Simulation summary

CsBa3Nb4O13 (P4/mmm) by r²SCAN -> volume 15.2 Å³/atom
Mo₂N₃ (Cm) by r²SCAN -> volume 10.8 Å³/atom
calcium pyroantimonate (Ca₂Sb₂O₇) (P2₁) by HSE -> volume 12.9 Å³/atom [experiment: Ca2Sb2O7 (Fd-3m): volume = 12.27 Å³/atom (diffraction)]
K₅Pd₇Sc₅Te₁₉ (P3m1) by GGA-PBEsol -> volume 27.2 Å³/atom
Sc5As2 (Cmcm) by GGA-PBEsol -> volume 19.8 Å³/atom
β-gallium(II) sulfide by vdW-DF-cx -> volume 21.6 Å³/atom [experiment: volume = 21.57 Å³/atom (diffraction)]
MoAlSi (Pnma) by r²SCAN -> volume 14.2 Å³/atom
KNaCaTaAs₃ (Pnma) by r²SCAN -> volume 26.9 Å³/atom
MnTi₄O₁₀ (I4₁/a) by r²SCAN -> volume 11.1 Å³/atom
Ba₃Ta₂O₈ (R3̄m) by HSE -> volume 17.6 Å³/atom
lithium indium selenide (LiInSe₂) (I4₁/amd) by r²SCAN+rVV10 -> volume 21.6 Å³/atom
Tb₂Te₂Se (Pnma) by r²SCAN+rVV10 -> volume 28.9 Å³/atom
MgHg₂CdGe₂Si₂P₈ (P1) by r²SCAN -> volume 21.7 Å³/atom
BiNi₂Re₂SbO₁₄ (P3) by r²SCAN+U+rVV10 -> volume 13.7 Å³/atom
NdMgNi4 (F-43m) by r²SCAN -> volume 14.5 Å³/atom
CaMg₃Te₄ (P3̄m1) by r²SCAN+rVV10 -> volume 34.1 Å³/atom
Ni₄Ge₃As (Pm) by GGA-PBEsol -> volume 13.3 Å³/atom
CrGaB (Cmcm) by r²SCAN -> volume 10.2 Å³/atom
AgInGeS₄ (I4̄) by r²SCAN -> volume 23.5 Å³/atom
CaZrN2 (I41/amd) by r²SCAN -> volume 13.1 Å³/atom
CdAl₂SiP₄ (Cmc2₁) by r²SCAN -> volume 20.9 Å³/atom
Rb15Ga(BF4)Br9Cl6 (R3m) by r²SCAN+rVV10 -> volume 34.2 Å³/atom
Tl2PbTiO4 (Pmn21) by HSE -> volume 20.8 Å³/atom
Cu₂SiSe₃ (Cmc2₁) by r²SCAN -> volume 20.7 Å³/atom
Ag₇Hg₂ (P3̄m1) by r²SCAN -> volume 18.7 Å³/atom
CaHg₂O₂ (C2/c) by r²SCAN -> volume 18.9 Å³/atom
Zr3GeN (Cmcm) by r²SCAN -> volume 16.9 Å³/atom
KVO3 (Pbcm) by r²SCAN -> volume 15.7 Å³/atom [experiment: volume = 15.87 Å³/atom (diffraction)]
Ta5Ru6Sn (P2/m) by r²SCAN -> volume 15.8 Å³/atom
RuSi (Pnma) by r²SCAN+rVV10 -> volume 13.3 Å³/atom
LaSb2Se (P4/nmm) by r²SCAN+rVV10 -> volume 28.0 Å³/atom
Co₃Ni₄Al₄Si₁₄ (R3̄m) by r²SCAN -> volume 14.1 Å³/atom